cubic ZrPtGe in F-43m, cubic by DFT (PBEsol) → hole effective mass (harmonic mean over directions) 0.392 m0, Voigt–Reuss–Hill shear modulus 64.78 GPa, modulus of elasticity (Hill average) 170.9 GPa, elastic constant C11 222.1 GPa, elastic constant C12 125.2 GPa
rhombohedral In₄GaAl₂P₇ in R3m, rhombohedral, at 0.5 GPa by DFT (PBEsol) → effective mass of electrons 0.12 m0
anti-rutile dititanium nitride, -1.6% biaxial strain in the (001) plane by DFT-LDA → atomic volume 12 Å³/atom [observed: unstrained Ti2N (P42/mnm): volume = 12.37 Å³/atom (diffraction)]
rhombohedral barium iodide in R-3m, rhombohedral by optB88-vdW → lowest Γ-point phonon frequency excluding acoustic modes (imaginary reported as negative) 26.64 cm-1
trigonal Si₅Ge₇ in P3, trigonal by GFN1-xTB (tight binding) → lowest Γ-point phonon frequency excluding acoustic modes (imaginary reported as negative) 59.79 cm-1
rhombohedral bismuth scandate in R3c, rhombohedral, -0.5% biaxial strain in the (0001) plane by GW (G₀W₀@PBEsol) → calculated min. direct gap 4.088 eV
Co2PtCu4 in R3m by r2SCAN meta-GGA → density of electronic states g(E) within roughly 0.2 eV on either side of the Fermi level 0.622 states/eV per atom, DOS spin polarization near E_F -51.97 %, maximum local spin moment 2.034 μB
Fe5CoSe6 in P-3m1, -0.75% uniaxial strain along [11-20] by DFT (PBE) → mean lateral strain ε_lat 0.249 %
trigonal GaAl₂N₃ in P3m1, trigonal, +0.75% biaxial strain in the (10-10) plane by DFT (PBE) → strain energy 1.506 meV/atom, direction-averaged in-plane stress σ_ip (positive for tension) 2.874 GPa
CoRu in P63/mmc by BLYP (remark: doubtful) → Fermi-surface average of v_F 3.030 10⁵ m/s
AgAl in Pmmn, -1.2% biaxial strain in the (010) plane by DFT (PBE) (remark: without LO-TO splitting) → ω_max(Γ) 287 cm-1
hexagonal TaV₂N₃ in P-6m2, hexagonal by MACE-MPA-0 (machine-learned potential) → lowest Γ-point phonon frequency excluding acoustic modes (imaginary reported as negative) 100.7 cm-1
hexagonal molybdenum disilicide, +2.4% uniaxial strain along [1-100], other dimensions held by DFT (PBEsol) → calculated energy band gap 0.0 eV
Ta2WPtSi4 in Pm by DFT (PBE) → unit-cell edge length a 4.745 Å, unit-cell parameter b 4.181 Å, cell parameter along the c axis 6.198 Å, ρ_calc 11.67 g/cm³, mean NN distance 2.503 Å, lattice parameter β (conventional cell) 99.17 deg
theta-alumina by DFT (PBE) → calculated energy band gap 4.4 eV [observed: band gap = 7.4 eV (θ)]
orthorhombic TaW₃Si₈ in Immm, orthorhombic by PET-OMat-S (machine-learned potential) → E_form -0.3 eV atom⁻¹
rhombohedral nickel gallate in R3m, rhombohedral, +2.25% uniaxial strain along [0001], other dimensions held by DFT (PBE) → net magnetization 0.0 μB per atom
orthorhombic KAuS₅ in Ibam, orthorhombic, +1.2% shear strain between [010] and [001] by DFT (PBE) (remark: doubtful: the differences between the cells may be largely numerical noise or rounding) → effective mass of electrons 0.93 m0
W₂MoS₄Se₂, freestanding sheet, +1.5% biaxial strain in its plane by DFT (PBEsol) → mean NN distance 2.431 Å, thickness t measured between outermost atomic centres 3.264 Å, d_min(W–first shell) 2.401 Å, maximum distance from W to its first-shell neighbors 2.526 Å
trigonal PtNiAl₃ in P3m1, trigonal by PET-OMat-S (machine-learned potential) (remark: without LO-TO splitting) → ω_max(Γ) 370 cm-1
orthorhombic LiBiZr₂Se₆ in Pmm2, orthorhombic, at 2 GPa by DFT (PBEsol) (remark: doubtful: the gap is so narrow that the bands may be inverted) → hole effective mass (harmonic mean over directions) 0.631 m0
trigonal Ga₃NPAs in P3m1, trigonal by DFT (PBEsol) → atomic volume 18 Å³/atom
orthorhombic Fe₄Co₅Pd in Cmmm, orthorhombic by DFT (PBE) → calculated energy band gap 0.0 eV
orthorhombic Co₃GeSi₂ in Cmmm, orthorhombic, +1% biaxial strain in the (010) plane by DFT (PBEsol) → density of electronic states g(E) within roughly 0.2 eV on either side of the Fermi level 0.869 states/eV per atom, DOS spin polarization near E_F -52.56 %, maximum local spin moment 0.559 μB, strain energy 1.481 meV/atom, direction-averaged in-plane stress σ_ip (positive for tension) 2.108 GPa